CTe2 [R-3c, no. 167] by HSE06+D3(BJ) -> volume per atom 31.0 Å³/atom
CsLiCdS2 (cesium lithium cadmium sulfide) [I-4m2, no. 119] by LDA (VWN) -> calculated minimum direct energy gap 1.896 eV
LiAgAl2Se4 (lithium silver aluminum selenide) [I-42m, no. 121] by r²SCAN (remark: doubtful) -> hole effective mass (harmonic mean over directions) 0.942 m_e
LaBrClI [Pm, no. 6], +2.25% shear, axes [100] and [010] by DSH -> calculated minimum direct energy gap 4.761 eV
SrAl2H2 (strontium aluminum hydride) [P-3m1, no. 164] by HSEsol -> volume per atom 16.2 Å³/atom [lab value: volume 16.75 Å³/atom (diffraction)]
NiSi2 [Fm-3m], -2.25% biaxial strain in the (110) plane by WC -> density of electronic states g(E) within roughly 0.2 eV on either side of the Fermi level 0.294 states/eV per atom, Fermi-surface average of v_F 6.298 10⁵ m/s
In3P2Sb [I-4m2, no. 119] by PET-OMAD-S (machine-learned potential) -> C44 31.37 GPa, Poisson's ratio ν_H in the Hill approximation 0.312, H_V (empirical estimate) 3.520 GPa, polycrystalline longitudinal sound velocity 4.060 km/s, polycrystalline shear wave velocity 2.121 km/s, elastic Debye temperature θ_D 232.1 K
Y-Pd-Al compound YPd2Al [P63/mmc, no. 194], under 9 GPa by OFR2 -> volume per atom 17.2 Å³/atom